LDA gives La2Mn2O3Se2 (I4/mmm) (-1% uniaxial strain along [100]) a largest atomic spin magnetic moment of 4.473 μ_B. In experiments on unstrained La2Mn2O3Se2 (I4/mmm), the ordered moment is 4.147 μB (for Mn, 6 K, neutron powder diffraction). vdW-DF-C09 gives theophrastite (H$_2$NiO$_2$) (+0.75% biaxial strain in the (0001) plane) a largest atomic spin magnetic moment of 1.582 μ_B, a total energy per atom referenced to zero strain of 0.623 meV/atom and an avg. in-plane stress (+ = tension) of 1.901 GPa. When unstrained H2NiO2 (beta, brucite type, P-3m1) is measured, the ordered moment is 2 μB (powder, for Ni, neutron diffraction).